DFT results

Formula; Symmetry; Case; measured; Theory; Remark; Result
Cu6MgGe; Amm2; -; -; r²SCAN; -; average volume per atom 12.6 Å³/atom
Mo3Ta5; P4/mmm; -; -; GGA-PBEsol; -; E_f -0.16 eV/atom
Hg4SeSnTe4; Imm2; -; -; optB88-vdW; -; direction-averaged hole mass mh (harmonic mean) 1.621 m_e
CsCuF6; R-3; -; -; LMBJ; doubtful; CBM effective mass 8.96 m_e
Co3Fe2Sn; P-3m1; -; -; GGA-PBEsol; -; computed energy gap 0.00 eV
Be2IrO6Zn; R-3; -; -; MACE-MPA-0 (machine-learned potential); without LO-TO splitting; maximum zone-center phonon frequency (no LO-TO splitting) 816 cm-1
C4H10Br2CuN10; P-1; pressurized to 8 GPa; -; rVV10; doubtful; CBM effective mass 3.79 m_e
Cu4NbRu2Ta; Pmm2; +2% [001] uniaxial strain; -; vdW-DF-C09; -; density of electronic states g(E) within roughly 0.2 eV on either side of the Fermi level 0.696 states/eV per atom
Hf4MoPb2W; P4/mmm; +2% equibiaxial strain in (100); -; r²SCAN; -; average volume per atom 20.7 Å³/atom
MgNTi3; Pm-3m; -; -; r2SCAN+SOC; -; density of electronic states g(E) within roughly 0.2 eV on either side of the Fermi level 0.629 states/eV per atom
AgInSn2Te4; Imma; Imma ordering, 62% unlike pairs; -; GGA-PBEsol; -; average volume per atom 28.5 Å³/atom
Ni5CuGe2; R-3m; -; -; PET-OMat-S (machine-learned potential); without LO-TO splitting; maximum zone-center phonon frequency (no LO-TO splitting) 246 cm-1
C15 NbCo2; Fd-3m; -3% uniaxial strain along [001]; unstrained NbCo2 (Fd-3m): volume = 12.95 Å³/atom (diffraction); r²SCAN; -; average volume per atom 12.2 Å³/atom
Br6Cs2Th; Fm-3m; -; -; MACE-MPA-0 (machine-learned potential); -; bulk modulus B 8 GPa
Li2MgSiTe4; I-42m; -; -; GGA-PBEsol; -; "Voigt–Reuss–Hill shear modulus 9.76 GPa; aggregate Young's modulus Y (VRH) 26.31 GPa; C11 41.50 GPa; C12 28.70 GPa; C13 22.66 GPa"
Ni4PtRh5; P3m1; -; -; r²SCAN; -; "density of electronic states g(E) within roughly 0.2 eV on either side of the Fermi level 1.226 states/eV per atom; spin polarization near the Fermi level -17.87 %; maximum site-projected spin moment 0.974 μ_B"
Cd3Zn2Te5; Cm; +1.6% biaxial strain in the (100) plane; -; r²SCAN; -; "E_strain 3.321 meV per atom; average in-plane normal stress (+ tensile, − compressive) 1.107 GPa"
AsP3Sb4Ti8; I4/mmm; -; -; GGA-PBEsol; -; density of electronic states g(E) within roughly 0.4 eV on either side of the Fermi level 0.620 states/eV per atom
CdGaMgTi; Pmmm; -; -; rMS-RPBEl; -; E_f -0.20 eV/atom
CrFe3Li4O8; P2/m; -0.8% equibiaxial strain in (001); -; rigid-ion Morse (force field); -; "E_strain 1.411 meV per atom; average in-plane normal stress (+ tensile, − compressive) -3.320 GPa"
CaPd4O8; R-3m; -; -; MACE-MPA-0 (machine-learned potential); -; "C11 95.15 GPa; C12 173.5 GPa; C13 32.38 GPa; C33 79.95 GPa; C44 -1.81 GPa"
Ba2TaGeO6; P4/mmm; -; -; HSE06; -; frequency of the lowest Γ-point optical mode (negative values denote imaginary frequencies) -165.2 cm-1
BaP3; P2_1/c; -; -; r²SCAN; -; average volume per atom 25.4 Å³/atom
AlMgScTe4; I-4; -0.5% [110] uniaxial strain; -; r²SCAN; -; CBM effective mass 0.57 m_e